Simulation summary

NbTa<sub>2</sub>SiC<sub>4</sub> (P3m1); DFT-PBEsol; volume: 13 Å³/atom
Au<sub>2</sub>CdGeS<sub>3</sub>Te (Cm); MACE-MPA-0 (machine-learned potential); polycrystalline shear modulus in the Voigt-Reuss-Hill approximation: 6.59 GPa; polycrystalline Young's modulus (Hill): 17.78 GPa; Poisson's ratio ν<sub>H</sub> in the Hill approximation: 0.350; v<sub>L</sub> (polycrystal): 2.142 km/s; transverse wave speed c<sub>T</sub> in a polycrystalline solid: 1.030 km/s; Debye temperature from elastic constants: 115.2 K
TaV<sub>5</sub>Rh<sub>2</sub> (P-4m2); SCAN; volume: 14 Å³/atom
Zr<sub>2</sub>PtS<sub>6</sub> (P-3m1); rev-vdW-DF2; enthalpy of formation: -1.3 eV atom⁻¹
LiAg<sub>2</sub>PCl<sub>6</sub> (R3), under biaxial strain of -2% in the (0001) plane; EV93; calculated lowest direct band-gap energy E<sub>dir</sub>: 3.102 eV
LaCoO3 (R-3c), +0.5% biaxial strain in the (0001) plane; MS2; volume: 11 Å³/atom; vs expt.: unstrained LaCoO3 (Pm-3m): volume = 11.15 Å³/atom (diffraction)
Ru<sub>2</sub>CoNi<sub>4</sub> (Imm2); DFT-PBEsol; enthalpy of formation: 0.1 eV atom⁻¹
La<sub>3</sub>SnC<sub>2</sub> (I4/mmm); hybrid DFT (HSE06); density of states N(E) averaged over approximately E<sub>F</sub> ± 0.2 eV: 0.212 states/eV per atom
Li<sub>5</sub>NCl<sub>2</sub> (Immm); PET-OMAD-S+D3(BJ) (machine-learned potential); enthalpy of formation: -1.2 eV atom⁻¹
C<sub>6</sub>H<sub>8</sub>N<sub>2</sub>O<sub>2</sub> (P2<sub>1</sub>/c), at 1 gigapascals; r²SCAN+D3(BJ); volume: 8 Å³/atom; vs expt.: C6H8N2O2 (P21/c) at ambient pressure: volume = 8.64 Å³/atom (173 K, diffraction)
YAgCuPb (F-43m); DFT-PBEsol; reflectance (589 nm): 62.81 %; RI at 589 nm: 2.789; absorption index k at 589 nm: 3.955; RI at 193 nm: 0.950; absorption index k at 193 nm: 1.911
La<sub>4</sub>Ir<sub>3</sub>Ge (Pmm2); vdW-DF-C09; density of states N(E) averaged over approximately E<sub>F</sub> ± 0.2 eV: 0.603 states/eV per atom
Hf<sub>2</sub>TiV<sub>2</sub>Se<sub>10</sub> (P-3m1); DFT (LDA); density of states N(E) averaged over approximately E<sub>F</sub> ± 0.4 eV: 0.504 states/eV per atom; spin polarization P close to the Fermi level: 18.74 %; polycrystalline shear modulus in the Voigt-Reuss-Hill approximation: 31.64 GPa; polycrystalline Young's modulus (Hill): 75.60 GPa; stiffness matrix element C11: 105.5 GPa; stiffness matrix element C12: 9.22 GPa
Ru3RhAl4 (Cmmm); WC (remark: doubtful: it includes the strain energy of another functional's geometry); enthalpy of formation: -0.8 eV atom⁻¹
C10H8Br2Cl2N2Pt (P-1); HSE06+D3(BJ); calculated VBM–CBM gap: 3.3 eV
FeCoPtMn<sub>5</sub> (Pmm2); PBEsol+DMFT; maximum long-time d-shell magnetic moment in the paramagnetic phase: 2.254 Bohr magnetons; maximum equal-time d-shell moment: 2.869 Bohr magnetons